We ran RPA@r2SCAN on CoCl2 in P-3m1 and found that its formation energy is -0.98 eV per atom. Measurements on CoCl2 (CdCl2 type, R-3m) find a formation enthalpy of -325.5 kJ/mol, or -1.125 eV/atom.
When Au2AsBi in #122 (using the Tl2AsBi cell parameters) is calculated with BEEF-vdW, the density of states within about 0.2 eV of the Fermi level is 0.890 states/eV per atom.
When W2AlPt in #47 is calculated with DFT-r2SCAN, the volume is 15.3 Å³ per atom.
When AgCdSbS4 in #1 is calculated with DFT-r2SCAN, the theoretical band gap is 0.97 eV.
We ran optPBE-vdW on HfPdAg in #107 (under uniaxial strain of -1% in the [110] direction) and found that its theoretical band gap is 0.00 eV.
We ran SCAN+rVV10 on zinc-blende aluminium nitride (at 3 GPa) and found that its volume is 10.2 Å³ per atom. Experimentally, AlN (P63mc) at ambient pressure has a volume of 10.43 Å³/atom (diffraction).
We ran PBEsol+DMFT on ScCrIr6 in P4/mmm (on the lattice of TiCrIr6) and found that its largest lasting moment of a d shell in the paramagnet is 0.285 μB, its largest instantaneous moment of a d shell is 2.047 μB and its mass enhancement of the quasiparticles is 1.071.
We ran DFT-HSE06 on NaCdF3 in R3c (+2% uniaxial strain along [11-20]) and found that its volume is 14.7 Å³ per atom.
We ran DFT-r2SCAN on ZrAgGe in #139 and found that its volume is 18.5 Å³ per atom.
When kyanite (Al2SiO5) in P-1 (-1.6% uniaxial strain along [100]) is calculated with DFT-r2SCAN, the volume is 9.1 Å³ per atom. In experiments on unstrained Al2SiO5 (P-1), the volume is 9.13 Å³/atom (diffraction).
When carbon ditelluride (CTe2) in #60 is calculated with rVV10, the volume is 33.7 Å³ per atom.
When Zr3TaAl2C2 in P-3m1 is calculated with DFT-PBEsol, the formation energy is -0.66 eV per atom.
When ilmenite-type zinc metagermanate in #148 (strained +2.25% in shear between [0001] and [1-100]) is calculated with DFT-PBEsol (remark: doubtful), the hole mass (harmonic mean over directions) is 2.101 m_e.
When Mo3S2Te4 in P3m1 (at 3 GPa) is calculated with HSE06+D3(BJ), the volume is 20.3 Å³ per atom.
When strontium iron niobate (Sr2FeNbO6) in #12 (under uniaxial strain of +1.2% in the [010] direction) is calculated with DFT-r2SCAN (remark: not the ground state), the volume is 12.6 Å³ per atom.
When CdTe in P42/mnm is calculated with DFT-PBEsol, the density is 5.504 g/cm³, the mean distance to the nearest neighbour is 2.793 Å, the lattice constant a is 7.924 Å, the lattice constant c is 4.613 Å and the mean distance from the Cd site to its 4 nearest neighbours is 2.821 Å. As measured, CdTe (cubic, F-43m) has a density of 5.86 g/cm³.
When In4GaP4Sb in R3m is calculated with SOGGA11, the formation energy is -0.12 eV per atom.
We ran DFT-HSE06 on PbO2 in Pnma (+3% uniaxial strain along [010], other dimensions held) (remark: doubtful) and found that its theoretical band gap is 0.25 eV. In experiments on unstrained PbO2 (β, P42/mnm), the optical gap is 1.7 eV.
We ran PET-OMat-S (machine-learned potential) on Zr2PtNi in #11 and found that its bulk modulus is 148 GPa.
When La2CoIn8 in #123 is calculated with DFT (LDA), the theoretical band gap is 0.00 eV.
When Ni6CuCo in #123 is calculated with MACE-MPA-0 (machine-learned potential), the volume is 11.0 Å³ per atom.
We ran DFT-r2SCAN on Mg2Au2Ga in #43 and found that its density of states within about 0.2 eV of the Fermi level is 0.298 states/eV per atom and its energy relative to the Immm structure is 30.04 meV/atom.
We ran DFT-r2SCAN on Ti3AlN in Pm-3m (+2.4% uniaxial strain along [001]) and found that its volume is 14.0 Å³ per atom.
When Au8Ag3 in #12 (ε_biax = +3% in the (001) plane) is calculated with DFT-PBEsol, the theoretical band gap is 0.00 eV.
We ran revTPSS on FePdSb in #129 and found that its magnetic moment is 0.88 μB per atom.
When Cs5AgAs2 in #166 is calculated with DFT-r2SCAN, the hole mass (harmonic mean over directions) is 0.856 m_e, the shear modulus (Hill average) is 5.78 GPa, the Young's modulus (Hill average) is 15.50 GPa, the elastic constant C11 is 28.30 GPa and the elastic constant C12 is 14.62 GPa.
When Fe2NiSn3 in #65 is calculated with BEEF-vdW, the magnetic moment is 0.53 μB per atom.
When C20H24N4O10 in #2 (at 1.5 GPa) is calculated with PET-MAD-S 1.6+D3(BJ) (machine-learned potential), the volume is 8.4 Å³ per atom. When C20H24N4O10 (P-1) at ambient pressure is measured, the volume is 9.40 Å³/atom (90 K, diffraction).
When V3WTi2C6 in #164 is calculated with DFT-PBEsol, the theoretical band gap is 0.00 eV.
We ran DFT-r2SCAN on normal spinel magnesium aluminium oxide (under uniaxial strain of -0.75% in the [111] direction) (remark: doubtful: the k-mesh, or the interpolation on it, may be too coarse) and found that its onset of strong absorption (10 per μm) is 6.636 eV.
When In3Ga5Se5S3 in P3m1 is calculated with AK13, the theoretical band gap is 1.97 eV.
When Ba2WInO6 in #225 is calculated with DFT-PBEsol (remark: doubtful: the average over energy may be far from the value at the Fermi level itself, and can even change the other way), the density of states within about 0.2 eV of the Fermi level is 0.760 states/eV per atom.